Simulation summary

compound  symmetry  system  theory  remark  result  lab value
K2SeSO8  P1  -  DFT-PBEsol  -  bulk modulus K 16 GPa  -
CsLuS2O8  P-3m1, trigonal  -  DFT-PBEsol  without LO-TO splitting  maximum zone-center phonon frequency (no LO-TO splitting) 1262 cm⁻¹  -
W2OF8  C2/m, monoclinic  -  DFT (LDA)  doubtful: it includes the strain energy of another functional's geometry  ΔEf -2.69 eV/atom  -
rock salt lanthanum monoxide  Fm-3m, cubic  (001) in-plane biaxial strain of -3%  DFT (r2SCAN)  -  ρ 7.883 g/cc; average distance from each atom to its closest neighbor 2.497 Å; minimum first-shell distance around O 2.497 Å; longest center-to-vertex distance in the O coordination polyhedron 2.616 Å; out-of-plane strain ε⊥ for the (001) orientation 1.633 %  -
Ga3As2Sb  P3m1, trigonal  -  r²SCANh  -  calculated bandgap 0.38 eV  -
CdAlGaSe3Te  P1  -  DFT (r2SCAN)  -  calculated lowest direct bandgap 2.134 eV  -
ordered Y2Se1.5S0.5Te  C2, monoclinic  -  vdW-DF3-opt1  -  mean atomic volume 30.4 Å³ per atom  -
Co3PtN  Pm-3m, cubic  -  SevenNet-0 (machine-learned potential)  -  mean atomic volume 10.5 Å³ per atom  -
ScRhPdCd  F-43m, cubic  -  DFT (r2SCAN)  -  ΔEf -0.73 eV/atom  -
hafnon (hafnium silicate)  -  [110] axis strained uniaxially by -1%  DFT (r2SCAN)  -  mean atomic volume 10.7 Å³ per atom  unstrained HfSiO4 (I41/amd): volume 10.73 Å³/atom (diffraction)
NaRuF6  R-3, rhombohedral  (0001) in-plane biaxial strain of -1%  DFT-PBEsol  doubtful: it relaxed to a cell whose proportions differ from the given one's by over 8%  largest local magnetic moment (spin contribution) 1.723 μ_B; energy relative to the unstrained structure 0.064 meV atom⁻¹; mean biaxial stress (tension positive) -0.054 GPa  -
Rb2YScSe4  P2/m  +1.2% uniaxial strain along [001]  DFT-PBEsol  -  energy relative to the unstrained structure 0.789 meV atom⁻¹; longitudinal stress in uniaxial tension (+) or compression (−) 0.744 GPa  -